Computed values

According to r2SCAN, LiZr2Rh3 (P4/mmm, No. 123) (spin-orbit: if heavy) has an electrical resistivity of a square nanowire 8 nm wide at 300 K (r2SCAN, with any SOC correction) of 34.9 micro-ohm cm.
According to r2SCAN, HfMn3 (P3m1, No. 156) has a net magnetic moment μ of 0.00 μB/atom.
According to r²SCAN with independent particles and G0W0's gap, at 589 nm, ordered MgTe0.75Se0.25 (P-4m2, No. 115) (gap: G0W0, wavelength: 589, thickness: 10000) has a real part of the refractive index at 589 nm (provided the direct gap exceeds the photon energy) of 2.20 and a Δn at 589 nm (for hν < direct E_g) of 0.011.
According to r2SCAN, the (1 1 -1) surface of wolframite-type ScTaO4 has a specific surface energy of 1.15 J m-2.
At the Boltzmann equation in r²SCAN+rVV10, with Co's mass set to 112.4 level, defect chalcopyrite CoGa2S4 (temperature: 300, mass of: Co, mass: 112.4) (remark: without scattering by spins) shows an orientation-averaged phonon thermal conductivity at 300 K from the Boltzmann transport equation using r²SCAN and a modified mass for one element of 16.26 W/(m K), a lattice thermal conductivity along the most conductive direction at 300 K (BTE, r2SCAN, atomic mass of one element changed) of 18.22 W/(m K), a r2SCAN BTE phonon thermal conductivity κ_ph in the direction of poorest heat conduction at 300 K, with one element assigned a different mass of 15.28 W/(m K), a κ_L,max/κ_L,min at 300 K (r²SCAN, BTE, mass of one element modified) of 1.19, a mean phonon thermal conductivity of the isotopically pure crystal at 300 K from the Boltzmann transport equation in r2SCAN, with the mass of one element altered of 16.46 W/(m K) and a r2SCAN phonon thermal conductivity in the a direction at 300 K from Boltzmann transport theory with one element's mass artificially altered of 15.28 W/(m K).
According to r²SCAN with independent particles and HSE06's gap, where absorption reaches 1 per μm, InO(OH) (Pmn2_1, No. 31) has an E(α = 1 μm⁻¹) of 3.85 eV.
At the r2SCAN level, CaIr2Ga2 (P4/nmm) shows a shear modulus of 35 GPa and a tensile modulus of 97 GPa.
At the r²SCAN+rVV10 level, the (0 0 1) surface of Sc5GeTe5 (C2/m, No. 12) shows a specific surface energy of 0.68 J m-2.
At the r2SCAN level, Y4As3S (I4/mmm, No. 139) shows a ρ(300 K) of 18.3 micro-ohm cm.
At the HSE06+D3 level, AlTe (P63/mmc) shows a calculated lowest direct bandgap of 2.60 eV, a calculated density of 4.35 g/cm^3 and a formation energy ΔE_cp relative to the most competing phases of 16 meV per atom.
At the r²SCAN+U level, NaFeSnO4 (P2_1/c, No. 14) shows a shear modulus of 76 GPa and a tensile modulus of 193 GPa.
Experiment gives ScAg4 (I4/m) a volume of 17.58 Å³/atom (diffraction). At the r2SCAN level, ScAg4 (I4/m, No. 87) shows a volume per atom of 17.8 Å³/atom.
At the Boltzmann equation in r²SCAN level, cuspidine-type Gd4Ga2O9 shows a proportion of κ_L due to wave-like phonon tunnelling at 300 K (Boltzmann equation, r2SCAN) of 20.24 % and a mean relative phonon linewidth at 300 K (r2SCAN) of 3.3 %.
At the r2SCAN level, BaPd2Zn2 (I4/mmm) shows a calculated density of 7.54 g/cm^3, a formation energy ΔE_cp relative to the most competing phases of 58 meV per atom, an E_coh of 3.16 eV per atom and a N(E_F) of 0.34 per eV per atom.
According to an independent-particle absorption spectrum (r²SCAN, shifted to HSE06's gap), BaNd2S4 (I-42d, No. 122) (remark: 4f levels left out) has a calculated absorption onset offset E_onset − E_g of 0.41 eV, an optical birefringence at 589 nm of 0.033 and a n at 589 nm of 2.74.
At the anisotropic Eliashberg theory in r²SCAN level, Sc3Sb2Se (Immm, No. 71) shows a T_c (anisotropic Eliashberg, r2SCAN) of 0.0 K.
According to phonons at Γ and the response to a field (r²SCAN+rVV10), Y2TeSe2 (Immm, No. 71) has a DC dielectric constant specified in the AMSET settings of 14.4 and an effective polar optical phonon energy of 26 meV.
At the r²SCAN+rVV10 with independent particles and HSE06's gap, at 589 nm level, ilmenite-type ZnTiO3 (R-3) shows a Δn at 589 nm (for hν < direct E_g) of 0.163 and a real part of the refractive index at 589 nm (provided the direct gap exceeds the photon energy) of 2.27.
At the derived from first-order quasi-harmonic phonons in HSE06 (with r²SCAN's k-mesh correction) level, SrGa2S4 (Cccm, No. 66) shows a thermoelastic relaxation strength at 300 K (HSE06) of 13.80 parts per thousand.
At the r²SCAN with the coupling to phonons level, CaNbO3 (Pnma) shows a r2SCAN Sommerfeld coefficient of 5.08 mJ/(mol K²).
According to r²SCANh, CuGePS (R3m) has a net magnetic moment μ of 0.00 μB/atom.
According to the Boltzmann equation for a metal (on r²SCAN's electron-phonon coupling, with PBEsol's spin-orbit correction), InSn2S4 (R-3m, No. 166) (spin-orbit: if heavy) has a phonon contribution to the electrical resistivity at 300 K at the r2SCAN level, with any spin-orbit coupling (SOC) correction included of 112.68 micro-ohm cm, a phonon-limited resistivity at 300 K along the most conductive direction (r2SCAN, with any spin-orbit correction) of 95.67 micro-ohm cm, a r2SCAN electrical resistivity anisotropy ratio (max/min, including any SOC correction) of 1.83, a r2SCAN electron mean free path at 300 K, including any spin-orbit correction of 2.9 nm, a τ_Drude(300 K) of 5.87 fs and an electrical resistivity of a square nanowire 8 nm wide at 300 K (r2SCAN, with any SOC correction) of 122.5 micro-ohm cm.
According to r2SCAN, MgTeO4 (P2_1/c, No. 14) (temperature: 300) has a κ_L along c at 300 K (r2SCAN-BTE) of 24.73 W/(m K) and a lattice thermal conductivity enhancement on isotopic purification at 300 K (r2SCAN) of 2.71 %.
At the full matrix elements in PBEsol, on HSE06's bands level, ordered Ba0.5Ca0.5Br2 (P2/c, No. 13) shows a mobility of electrons from a full-matrix-element calculation of 38 cm2/V·s and a mobility of holes computed using the full matrix elements of 1 cm2/V·s.